First-principles data

InGa2AlO6 in Cm by PBE0@PBE → computed VBM–CBM gap 4.5 eV
ordered Sn<sub>0.2</sub>Si<sub>0.8</sub>C in I-4 by r²SCAN → computed VBM–CBM gap 2.0 eV
ZnTe (zinc telluride) by B3PW91 → computed VBM–CBM gap 2.5 eV [experiment: band gap = 2.26 eV]
3R-MoS2 in R3m by GW (G0W0 from PBEsol) → computed VBM–CBM gap 1.1 eV
CdS (cadmium monosulfide) in P6<sub>3</sub>mc, at 4.5 GPa by PBE0@PBE → computed VBM–CBM gap 2.8 eV [experiment: CdS (sphalerite, F-43m) at ambient pressure: band gap = 2.4 eV]
Zn<sub>3</sub>Rb<sub>2</sub>N<sub>2</sub>Te in P6/mmm by HSE06@PBE → computed VBM–CBM gap 1.5 eV
Ge4SSe3 in P4/mmm by PBE+SOC → computed VBM–CBM gap 0.0 eV [experiment: GeS0.25Se0.75 (alloy, Pnma): band gap = 1.27 eV (nanostructure, diffuse reflectance)]
PbBaAsBr in Pmm2, lattice fixed to that of BaPbAsI by GW (G0W0 from PBE) → computed VBM–CBM gap 0.9 eV
AlY<sub>3</sub>O<sub>6</sub> in R3 by PBE → computed VBM–CBM gap 4.6 eV
MoNb in Cmm2, -1.5% (001) biaxial strain by PBEsol → computed VBM–CBM gap 0.0 eV
ordered In<sub>0.5</sub>Ga<sub>0.5</sub>Se in R3m by GW (G0W0 from PBE) → computed VBM–CBM gap 1.1 eV
GaAs (gallium monoarsenide) by HSE06@PBE → computed VBM–CBM gap 0.9 eV [experiment: band gap = 1.43 eV (bulk)]
Ge2STe in Cm, +2.4% uniaxial strain along [100] by HSE06 → computed VBM–CBM gap 0.7 eV
ordered Cd<sub>0.5</sub>Zn<sub>0.5</sub>Se in Pmn2<sub>1</sub> by PBE → computed VBM–CBM gap 0.7 eV [experiment: Cd0.5Zn0.5Se (alloy, F-43m): band gap = 2.1 eV (experimental value quoted from Adachi's 2009 compilation)]
ordered Ge<sub>0.5</sub>Sn<sub>0.5</sub>Se<sub>2</sub> in Imma, lattice fixed to that of TiSnSe<sub>4</sub> by r²SCAN → computed VBM–CBM gap 0.0 eV
orthorhombic perovskite calcium titanium trioxide, +2% (001) biaxial strain by revPBE → computed VBM–CBM gap 2.2 eV [experiment: unstrained CaTiO3 (orthorhombic perovskite, Pnma): band gap = 3.46 eV]